Calculated properties

BiNi6V [P4/mmm, #123]
functional: DFT (PBEsol)
remark: without LO-TO splitting
ω_max(Γ): 287 1/cm

Sr4Ti3O10 [I4/mmm], +0.5% biaxial strain in the (001) plane
functional: DFT (PBEsol)
remark: without LO-TO splitting
ω_max(Γ): 736 1/cm

ordered MgS0.2Se0.8 [Immm, #71], at 2 GPa
functional: DFT (PBEsol)
remark: without LO-TO splitting
ω_max(Γ): 322 1/cm

CaPd2Zn2 [I4/mmm]
functional: hybrid DFT (HSE06)
remark: without LO-TO splitting
ω_max(Γ): 183 1/cm

monoclinic NO2 [P21/c, #14], at 2 GPa
functional: r2SCAN+D3(BJ)
remark: without LO-TO splitting
ω_max(Γ): 1805 1/cm
experiment: NO2 (Im-3) at ambient pressure: highest zone-centre phonon 1724 cm⁻¹ (Raman)

CdO [R3m, #160]
functional: DFT (r2SCAN)
remark: without LO-TO splitting
ω_max(Γ): 461 1/cm
experiment: CdO (rocksalt, Fm-3m): highest zone-centre phonon 262 cm⁻¹ (infrared measurements)

BaO3 [Aea2, #41], at 5 GPa
functional: DFT (r2SCAN)
remark: without LO-TO splitting
ω_max(Γ): 938 1/cm

Bi2OS2 [P4/nmm], +3% biaxial strain in the (110) plane, other dimensions held
functional: HSE06+D3
remark: without LO-TO splitting
ω_max(Γ): 481 1/cm